DFT results

NiCu2Pt (P4/mmm), on the lattice of NiCu2In / LDA / net magnetic moment μ 0.0 Bohr magnetons per atom
NbRu2Al (Fm-3m, no. 225), ε_[001] = -0.8%, uniaxial / PBEsol (remark: without LO-TO splitting) / highest optical phonon frequency at Γ 314 cm⁻¹
MgCdZn2S4 (P-42m) / mBEEF / computed minimum direct band gap 2.873 eV
Zn4O3S (I-42m, no. 121), at 8 gigapascals / DD-r2SCANH / computed band-gap energy 3.1 eV
CaLaAuCu (F-43m) / PBEsol / density of states N(E) averaged over approximately EF ± 0.2 eV 0.688 states/eV per atom / average Fermi velocity 4.628 10⁵ m/s / modulus of rigidity (Hill average) 24.24 GPa / E_VRH 64.39 GPa / C11 90.97 GPa / C12 48.31 GPa
SiC (Cm) / r2SCAN / mean atomic volume 11 A^3/atom [measured: SiC (51-layer polytype, R3m): volume 10.34 Å³/atom (diffraction)]
YScIn2N4 (C2/m, no. 12), biaxial ε∥ = -2.4%, (001) plane / PBEsol (remark: without LO-TO splitting) / highest optical phonon frequency at Γ 599 cm⁻¹
AlB3N3As (Pm) / PBEsol / lowest zone-centre optic mode frequency (negative when imaginary) 106.1 cm⁻¹
AlB2-type TiB2 (P6/mmm, no. 191) / r2SCAN-L / density of states N(E) averaged over approximately EF ± 0.2 eV 0.140 states/eV per atom
ZrTi3C2 (Pm, no. 6) / HSE06 / heat of formation -0.7 eV atom⁻¹
MgTiIrPt (I-4m2, no. 119) / PBEsol / heat of formation -0.8 eV atom⁻¹
C49 ZrSi2, under biaxial strain of -3% in the (001) plane, other dimensions fixed / PET-OMat-S (machine-learned potential) / lowest zone-centre optic mode frequency (negative when imaginary) 166.4 cm⁻¹
EuAgTeF (P4/nmm, no. 129) / BEEF-vdW / heat of formation -1.9 eV atom⁻¹
Ca2PI (P-3m1, no. 164) / PBEsol / heat of formation -1.4 eV atom⁻¹
RhIr2 (P-3m1) / HSE06 / heat of formation 0.0 eV atom⁻¹
Hf2Pb (Cmcm, no. 63) / MACE-MPA-0 (machine-learned potential) / lowest zone-centre optic mode frequency (negative when imaginary) 52.92 cm⁻¹